Calculated properties

AlNbF8 (space group Amm2) / rSCAN / calculated direct band gap 4.732 eV
cubic BiPu$_{4}$N$_{3}$ (space group Pm-3m, #221) / rVV10 / ΔH$_{f}$ -0.35 eV/atom
tetragonal Au$_{4}$NbZn$_{3}$ (space group P4/mmm, #123) / HSE06 / single-crystal elastic constant C33 158.8 GPa / single-crystal elastic constant C44 63.27 GPa / VRH Poisson's ratio 0.349 / speed of sound (longitudinal, polycrystalline) 3.803 km s⁻¹ / aggregate shear-wave velocity V$_{S}$ 1.829 km s⁻¹ / Debye temperature from elastic constants 241.7 K
orthorhombic ZrMnCu$_{2}$S$_{4}$ (space group Fmm2, #42) / HISS / hole conductivity effective mass (directional harmonic mean) 1.460 m_e / maximum local spin moment 4.506 μ_B
tetragonal IrHfSb (space group P-42m, #111) / r²SCAN / calculated density 12.76 g/cc / mean distance to the closest neighbouring atom 2.735 Å / a-axis length 6.413 Å / length of lattice vector c 6.234 Å
scheelite-type VYO$_{4}$ / HSE06 (remark: doubtful) / conduction-band effective mass 2.91 m_e
α-SrSiO$_{3}$ (space group C2/c, #15), +2.4% [010] uniaxial strain, lateral dimensions fixed / PBEsol (remark: doubtful) / hole conductivity effective mass (directional harmonic mean) 4.275 m_e
monoclinic SnMg$_{3}$SSe$_{3}$ (space group Cm, #8) / MACE-MPA-0 (machine-learned potential) (remark: without LO-TO splitting) / highest phonon wavenumber at q = 0 (without LO–TO splitting) 259 cm^-1
ZnTe (space group I4/m) / HSE06 / V/N 34.6 Å³ per atom; vs experiment: ZnTe (F-43m): volume 28.08 Å³/atom (diffraction)
BiSbS$_{3}$, ultrathin sheet / PBEsol / conduction-band effective mass 0.16 m_e
rhombohedral In$_{2}$Hf$_{3}$ (space group R-3m, #166), pressurized to 2 GPa / MVS / average DOS within approximately ±0.2 eV of the Fermi level 0.747 states/eV per atom
Ti6GaSi (space group P-6m2) / HSE06 / average DOS within approximately ±0.2 eV of the Fermi level 0.396 states/eV per atom